Calculations on GeS₂ (Fd3̄m, no. 227) with r2SCAN+rVV10 yield a cell volume per atom of 19.3 A^3/atom. Experimentally, GeS2 (I-42d) has a volume of 22.88 Å³/atom (diffraction).
With r2SCAN, we obtain for the (10-11) surface of KMo6S8 (R-3) (remark: on (10−11), next to Mo and S) a r²SCAN barrier height Eb for dissociative chemisorption of gaseous H₂ of 0.5 eV, a r2SCAN H₂* dissociation barrier of 0.82 eV, a transition-state energy ETS for dissociative adsorption of H₂ (r²SCAN) of 0.50 eV and a H₂ dissociated-state energy with the fragments next to each other (r2SCAN meta-GGA) of 0.44 eV.
With r2SCAN+rVV10, we obtain for the (100) surface of ThSnTe3 (Pnma) (remark: perhaps lowered by a distortion) a surface energy γ of 0.23 J/m2.
Calculations on the (0001) surface of 2H-SnS2 (P-3m1) with r2SCAN+rVV10 yield a surface energy γ of 0.14 J/m2.
Calculations on Tl11CuPa4F32 (Cm) with PBE0 yield a cell volume per atom of 19.9 A^3/atom.
With HSE06, we obtain for stibioclaudetite (SbAsO₃) a calculated smallest direct gap of 4.59 eV.
With r2SCAN, we obtain for Sn₃AuAg₃PtLi₄ (P3m1, no. 156) a formation energy from the elements of -0.39 eV per atom.
Calculations on Zn₂NH₂F₃ (Pmn2₁, no. 31) with r2SCAN yield a G of 16 GPa and an E of 44 GPa.